We ran DD-r2SCANH on SnAs2O7 in P63/m and found that its computed E_gap is 6.56 eV.
When Cs4CuAuAs2 in C2/m is calculated with r2SCAN meta-GGA, the computed E_gap is 1.13 eV.
When Mo2SSe3 in Pmn21 is calculated with HSE06+D3, the computed E_gap is 1.48 eV.
When Cd2EuSb2 in P-3m1 is calculated with HSE06 hybrid DFT (remark: doubtful), the computed E_gap is 0.23 eV. In the lab, it shows a band gap of 0.52 eV (4 K, infrared transmission edge).
When HfTa2W8 in C2/m (-0.75% uniaxial strain along [001]) is calculated with HSE06 hybrid DFT, the computed E_gap is 0.00 eV.
When COSe in R3m (same cell size and shape as COS) is calculated with LC-ωPBE, the computed E_gap is 10.32 eV.
We ran DD-r2SCANH on Zn2SnO4 in I-42d (at 2.5 GPa) and found that its computed E_gap is 3.37 eV.
When α-selenious anhydride (applied [110]–[001] shear of +2.25%) is calculated with rev-vdW-DF2, the computed E_gap is 3.27 eV.
We ran GFN1-xTB (tight binding) on Ag4Cl2IBr in Ama2 and found that its computed E_gap is 2.47 eV.
We ran B1WC on KLiSO4 in I-4 (same cell size and shape as LiAgSO4) and found that its computed E_gap is 7.77 eV.
We ran DFT (PBEsol) on IrLaMgGe2 in I-4m2 and found that its computed E_gap is 0.00 eV.
We ran mBJ on AgH4WNS4 in I-4 and found that its computed E_gap is 2.16 eV.
We ran mBEEF on C5FeO5 in C2/c (pressurized to 0.5 GPa) and found that its computed E_gap is 3.77 eV.
We ran HSE06 hybrid DFT on AlHf3C in Cmcm and found that its computed E_gap is 0.00 eV.
When delafossite CuYO2 in R-3m (biaxial ε_∥ = -2.4%, (10-10) plane) is calculated with QSGW, the computed E_gap is 5.07 eV. When unstrained CuYO2 (phase not stated) is measured, the optical gap is 3.5 eV.
We ran HSE06 hybrid DFT on anti-Ruddlesden–Popper Bi2Ca4O (biaxial ε_∥ = +3%, (100) plane) and found that its computed E_gap is 1.31 eV.
We ran AM05 on La2SbSe in Fd-3m and found that its computed E_gap is 0.00 eV.
When Mg2Ni in Fm-3m is calculated with DFT (PBEsol), the computed E_gap is 0.00 eV.
We ran r2SCAN meta-GGA on Ga2CdAsPO7 in R3 and found that its computed E_gap is 2.97 eV.
We ran HISS+SOC on WVB4 in Pmmm (uniaxially strained by -1% along [100]) and found that its computed E_gap is 0.00 eV.
We ran rMS-RPBEl on Pt6TiLi in P4/mmm and found that its computed E_gap is 0.00 eV.
We ran r2SCAN meta-GGA on SrIn2O4 (strontium indium oxide) in C2/m (same cell size and shape as SrBi2O4) and found that its computed E_gap is 0.99 eV. Experimentally, unstrained SrIn2O4 (tunnel structure, Pnma) has a band gap of 3.6 eV.
When SiO2 (silicon(IV) oxide) in Cc (applied [010]–[001] shear of +1.5%) is calculated with DD-RSH-CAM, the computed E_gap is 10.88 eV. When unstrained SiO2 (hexagonal, P3121) is measured, the band gap is 8.9 eV (direct).
When In5Ni in I4/mcm (biaxial ε_∥ = -1.5%, (001) plane) is calculated with N12, the computed E_gap is 0.00 eV.
When NiB2O4 in C2/c (spins parallel) is calculated with HSE06 hybrid DFT, the computed E_gap is 5.04 eV.
We ran HSE06 hybrid DFT on HfTa2NiSi4 in Pmm2 (at 3 GPa) and found that its computed E_gap is 0.00 eV.
We ran r2SCAN meta-GGA on Al6AsP5 in Cm (uniaxially strained by +2% along [001]) and found that its computed E_gap is 1.79 eV.
When InPt2 in P63/mmc (+2% equibiaxial strain in (0001), other strain components zero) is calculated with HSE06 hybrid DFT, the computed E_gap is 0.00 eV.
When Ga2Cu3Ni3 in Pmmm (+3% equibiaxial strain in (010), other strain components zero) is calculated with HSE06 hybrid DFT, the computed E_gap is 0.00 eV.
We ran HSE06 hybrid DFT on ZnAgCaSi2 in F222 (I-4m2 ordering) and found that its computed E_gap is 0.00 eV.
When ZrSiC2 in P3m1 is calculated with revTPSS, the computed E_gap is 0.32 eV.
When tetragonal molybdenum(IV) oxide is calculated with HSE12, the computed E_gap is 0.00 eV.